{"compound": "Co3Pt2Cu", "space_group": "C2/m, #12", "system": "under biaxial strain of -2.25% in the (001) plane", "method": "EAM (force field)", "V/N [Å³/atom]": 12}
{"compound": "ScZr4TiPb4", "space_group": "P4/m, #83", "method": "vdW-DF3-opt2", "V/N [Å³/atom]": 23}
{"compound": "Fe3Co2", "space_group": "P-3m1", "method": "GGA-PBEsol", "V/N [Å³/atom]": 12}
{"compound": "La2Pd4As3Sb", "space_group": "P-4m2, #115", "method": "PET-OMat-S (machine-learned potential)", "V/N [Å³/atom]": 21}
{"compound": "Sc2O3", "space_group": "Pbca, #61", "method": "r²SCAN", "V/N [Å³/atom]": 11, "measured": "Sc2O3 (Ia-3): volume = 11.96 Å³/atom (diffraction)"}
{"compound": "Sr2IrO4", "space_group": "P4/mmm, #123", "method": "r²SCAN", "V/N [Å³/atom]": 16, "measured": "Sr2IrO4 (I41/acd): volume = 13.89 Å³/atom (diffraction)"}
{"compound": "Co2Fe5Pd3", "space_group": "P2/m, #10", "method": "HSE", "V/N [Å³/atom]": 13}
{"compound": "Fe2PtPd4Ni5", "space_group": "Pm, #6", "method": "GGA-PBEsol", "V/N [Å³/atom]": 12}
{"compound": "HgInPb", "space_group": "C2/m", "method": "GGA-PBEsol", "V/N [Å³/atom]": 27}
{"compound": "Ni3Cu7", "space_group": "C2/m, #12", "method": "PET-OMat-S (machine-learned potential)", "V/N [Å³/atom]": 11}
{"compound": "L12 TiRh3", "method": "HSE", "V/N [Å³/atom]": 14, "measured": "volume = 13.96 Å³/atom (diffraction)"}
{"compound": "TiSe2", "space_group": "R3m, #160", "system": "at 0.5 GPa", "method": "rev-vdW-DF2", "V/N [Å³/atom]": 21, "measured": "TiSe2 (P-3m1) at ambient pressure: volume = 21.80 Å³/atom (diffraction)"}
{"compound": "Pd2NiSn4", "space_group": "C2/m, #12", "method": "r²SCAN", "V/N [Å³/atom]": 20}
{"compound": "LaFeGa5", "space_group": "P4/mmm", "method": "r²SCAN", "remark": "not the ground state; doubtful", "V/N [Å³/atom]": 19}
{"compound": "Zr2VFe3", "space_group": "R-3m, #166", "system": "magnetic ordering: UUD", "method": "GGA-PBEsol", "V/N [Å³/atom]": 14}
{"compound": "Sc2C3N6", "space_group": "R-3c, #167", "system": "at 10 GPa", "method": "GGA-PBEsol", "V/N [Å³/atom]": 12}
{"compound": "Mn2N", "space_group": "P-31m, #162", "system": "120° spin structure", "method": "r²SCAN", "remark": "doubtful", "V/N [Å³/atom]": 11}
{"compound": "Ge3Te4", "space_group": "R-3m, #166", "method": "r2SCAN+rVV10", "V/N [Å³/atom]": 27}
{"compound": "Rh7Ag", "space_group": "Fm-3m, #225", "method": "r2SCAN+rVV10", "V/N [Å³/atom]": 14}
{"compound": "ZnO", "space_group": "R3m, #160", "system": "under biaxial strain of -3% in the (10-10) plane", "method": "HSE", "V/N [Å³/atom]": 12, "measured": "unstrained ZnO (P63mc): volume = 11.90 Å³/atom (298 K, diffraction)"}
{"compound": "naquite (FeSi)", "system": "under biaxial strain of -4.5% in the (110) plane", "method": "N12", "V/N [Å³/atom]": 10}
{"compound": "Ti2NiSi2", "space_group": "P4/mbm", "method": "TM", "V/N [Å³/atom]": 14}
{"compound": "Na2ZrSeO6", "space_group": "R-3", "method": "PET-OMat-S (machine-learned potential)", "V/N [Å³/atom]": 11}
{"compound": "NaLi2AcBi2", "space_group": "P-3m1, #164", "method": "GGA-PBEsol", "V/N [Å³/atom]": 27}